First-principles data

- tetragonal Zr₃Sc₃Ru₂Pd₄ [I4/mmm], +1.6% biaxial strain parallel to (110): r2SCAN volume per atom 18.1 A^3/atom
- tetragonal CaLa₂GeO [P4/mmm]: r2SCAN volume per atom 23.5 A^3/atom
- orthorhombic In₄AlP₃Sb₂ [Imm2], under an applied pressure of 2 GPa: SevenNet-0 (machine-learned potential) volume per atom 27.8 A^3/atom
- SrAl2Y [Fm-3m]: LDA volume per atom 24.7 A^3/atom
- tetragonal Ga₅PAs₄ [I4̄m2]: PBEsol volume per atom 22.1 A^3/atom
- zinc-blende magnesium selenide, under an applied pressure of 1.5 GPa: r2SCAN volume per atom 25.5 A^3/atom
- tetragonal ScSnTe [P4/nmm]: r2SCAN volume per atom 25.3 A^3/atom
- rhombohedral ZnSnPAs [R3m]: AM05 volume per atom 23.8 A^3/atom
- cubic Ta₃In [Pm3̄n], under an applied pressure of 6 GPa: SG4 volume per atom 17.8 A^3/atom
- Nb5In [P4/mmm]: r2SCAN+SOC volume per atom 18.6 A^3/atom
- InGaAlN3 [P63mc]: PBEsol volume per atom 12.4 A^3/atom
- trigonal LuZrPd₂Sb₂ [P3̄m1]: LDA volume per atom 19.4 A^3/atom
- rhombohedral In₂PSb [R3m], under an applied pressure of 3 GPa: r2SCAN+SOC volume per atom 28.8 A^3/atom
- β-molybdenum monoboride, -0.5% biaxial strain parallel to (010): r2SCAN volume per atom 10.2 A^3/atom [measured: unstrained MoB (I41/amd): volume = 10.23 Å³/atom (diffraction)]
- tetragonal IrPt₄ [I4/m], uniaxial strain ε = -1% along [110]: MS-PBEl volume per atom 14.7 A^3/atom
- tetragonal V₆Mn₄CoPd [I4/mmm]: r2SCAN (remark: doubtful) volume per atom 13.5 A^3/atom
- monoclinic ZrScRh₁₀ [C2/m], uniaxial strain ε = -1.5% along [100]: r2SCAN volume per atom 14.6 A^3/atom
- orthorhombic Ir₃Mg [Cmmm]: rVV10 volume per atom 15.2 A^3/atom
- hexagonal Cu₃Sn [P6₃/mmc], +3% biaxial strain parallel to (112̄0): HISS volume per atom 14.8 A^3/atom [measured: unstrained Cu3Sn (Cmcm): volume = 14.29 Å³/atom (293 K, diffraction)]
- orthorhombic HfSSe [Pnma]: r2SCAN volume per atom 21.5 A^3/atom
- Na2TlPSe4 [I-42m], at 4 GPa: HSE06 volume per atom 24.9 A^3/atom
- trigonal SrMgCu₂Ga₂ [P3̄m1]: PBEsol volume per atom 19.1 A^3/atom
- Hf4IrAu [P4/mmm]: r2SCAN volume per atom 19.5 A^3/atom
- LiPd2Cu9 [P-3m1]: r2SCAN volume per atom 12.2 A^3/atom
- tetragonal TiSi₄C₅ [I4̄]: GFN1-xTB (tight binding) volume per atom 11.3 A^3/atom
- Sb2SSe2 [Pnnm]: MACE-MPA-0 (machine-learned potential) volume per atom 29.8 A^3/atom
- hexagonal ScZrN [P6̄m2]: AM05 volume per atom 15.5 A^3/atom
- cubic antiperovskite Sr₃SiO: r2SCAN volume per atom 25.6 A^3/atom [measured: Sr3SiO (Pnma): volume = 25.54 Å³/atom (diffraction)]
- cubic W₆PtAl [Pm3̄]: optPBE-vdW volume per atom 15.9 A^3/atom
- orthorhombic InGa₂AlAs₄ [Pmm2], +2.4% biaxial strain parallel to (100): r2SCAN+D3(BJ)-ATM volume per atom 24.7 A^3/atom
- orthorhombic CaLaPdZn₂ [Imm2], -1.2% biaxial strain parallel to (100): PBEsol volume per atom 21.3 A^3/atom
- PdZn2 [Fm-3m]: HSE06 volume per atom 17.5 A^3/atom